Computed values

hcp Os, external pressure of 4.5 GPa / r2SCAN / volume: 14 Å³/atom [measured: Os (P63/mmc) at ambient pressure: volume 13.98 Å³/atom (diffraction)]
GaPt5P in P4/mmm / r2SCAN / volume: 15 Å³/atom
rock-salt YSb in Fm-3m / PBEsol / volume: 29 Å³/atom [measured: volume 29.28 Å³/atom (diffraction)]
TaP in P63/mmc / LDA / volume: 15 Å³/atom
wurtzite InN in P63mc, (0001) biaxial strain, ε = +1.2% / PBE / volume: 16 Å³/atom [measured: unstrained InN (P63mc): volume 15.39 Å³/atom (diffraction)]
hexagonal GaN, -2% axial strain in the [0001] direction / LDA / volume: 11 Å³/atom [measured: unstrained GaN (P63mc): volume 11.52 Å³/atom (diffraction)]
NaSbF6 in Fm-3m, +3% axial strain in the [111] direction / TPSS / volume: 19 Å³/atom [measured: unstrained NaSbF6 (Fm-3m): volume 17.13 Å³/atom (diffraction)]
L10 PdCu / PBEsol / volume: 13 Å³/atom [measured: PdCu (Pm-3m): volume 13.34 Å³/atom (diffraction)]
rock-salt ZrN, (001) biaxial strain, ε = -0.75% / r2SCAN / volume: 12 Å³/atom [measured: unstrained ZrN (Fm-3m): volume 11.99 Å³/atom (diffraction)]
Nowotny–Juza ZnLiP / PBEsol / volume: 15 Å³/atom [measured: volume 16.08 Å³/atom (diffraction)]
Al3RhRu2 in P-3m1 / PBEsol / volume: 13 Å³/atom
α-Li2O / PBEsol / volume: 8 Å³/atom [measured: volume 8.26 Å³/atom (diffraction)]
PdTe2 in P-3m1, +2.4% biaxial strain in the (0001) plane / PBEsol / volume: 24 Å³/atom [measured: unstrained PdTe2 (P-3m1): volume 23.90 Å³/atom (113 K, diffraction)]
ZB GaAs / PET-MAD-S 1.6 (machine-learned potential) / volume: 23 Å³/atom [measured: volume 22.59 Å³/atom (diffraction)]
TiPbO3 in P4mm, (001) biaxial strain, ε = +0.75% / PBE (remark: doubtful: it relaxed to a cell whose proportions differ from the given one's by over 8%) / volume: 14 Å³/atom [measured: unstrained TiPbO3 (P4mm): volume 12.62 Å³/atom (298 K, diffraction)]
C16 CuAl2, external pressure of 3 GPa / LDA / volume: 14 Å³/atom [measured: CuAl2 (I4/mcm) at ambient pressure: volume 14.96 Å³/atom (diffraction)]
Sr2ZnN2 in I4/mmm / PBEsol / volume: 19 Å³/atom [measured: volume 19.24 Å³/atom (diffraction)]
ScInN2 in P-4m2 / PBEsol / volume: 15 Å³/atom
RuNbSb half-Heusler / TPSS / volume: 20 Å³/atom
CaCd2P2 in P-3m1 / PET-OMAD-S (machine-learned potential) / volume: 22 Å³/atom [measured: volume 22.28 Å³/atom (diffraction)]
rock-salt PbTe in Fm-3m / LDA / volume: 33 Å³/atom [measured: volume 33.60 Å³/atom (diffraction)]
GaBP2 in R3m / PBE / volume: 16 Å³/atom
Cs4ICl3 in Im-3m / LDA / volume: 35 Å³/atom
CsCl-type InPd / PBE / volume: 18 Å³/atom
B1 LaS / PET-OMAD-S (machine-learned potential) / volume: 25 Å³/atom [measured: volume 24.24 Å³/atom (diffraction)]
L12 Rh3Nb / SCAN / volume: 14 Å³/atom [measured: volume 14.43 Å³/atom (diffraction)]
ordered Si0.5Ge0.5 in Imm2 / LDA / volume: 22 Å³/atom
ordered Na0.5Li1.5O in Pn-3m / PBEsol / volume: 10 Å³/atom
ZrSiO4 in I41/amd, at 5 GPa / PBE / volume: 11 Å³/atom [measured: ZrSiO4 (I41/amd) at ambient pressure: volume 10.99 Å³/atom (diffraction)]
NbTi3N4 in P4/mmm / PET-OMat-S (machine-learned potential) / volume: 10 Å³/atom
α-Sc, -3% axial strain in the [0001] direction / PET-OMAD-S (machine-learned potential) / volume: 23 Å³/atom [measured: unstrained Sc (P63/mmc): volume 24.97 Å³/atom (diffraction)]
cubic BSb / LDA / volume: 17 Å³/atom